First-principles data

compound	symmetry	case	functional	remark	calculated band gap [eV]	observed
tetragonal Pd$_5$InP	P4/mmm	-	HSE06	-	0.00	-
AlSb	F-43m	+2% uniaxial strain along [110]	r2SCAN	-	1.32	unstrained AlSb (zincblende, F-43m): band gap = 1.6 eV (0 K)
beta-HgS	F-43m	-	HISS	-	0.78	HgS (F-43m): optical gap = 0.54 eV (film, absorption edge from transmission and reflection)
tetragonal Mg$_4$ZnCu$_3$	P4/mmm	-	HSE06	-	0.00	-
trigonal MgYPt$_2$Si$_2$	P$\bar{3}$m1	-	HSE06	-	0.00	-
monoclinic NiPSe$_3$ (nickel phosphorus triselenide)	C2/m	+2.4% (001) biaxial strain	r2SCAN	not the ground state	0.49	unstrained NiPSe3 (C2/m): optical gap = 1.2 eV
hexagonal MoO$_3$ (molybdenum(VI) oxide)	P6$_3$	+1.2% (10$\bar{1}$0) biaxial strain	B1WC	-	3.57	unstrained MoO3 (orthorhombic alpha-MoO3, Pnma): band gap = 3.2 eV
Mn3VSe8	P-3m1	-	HSE06	-	0.00	-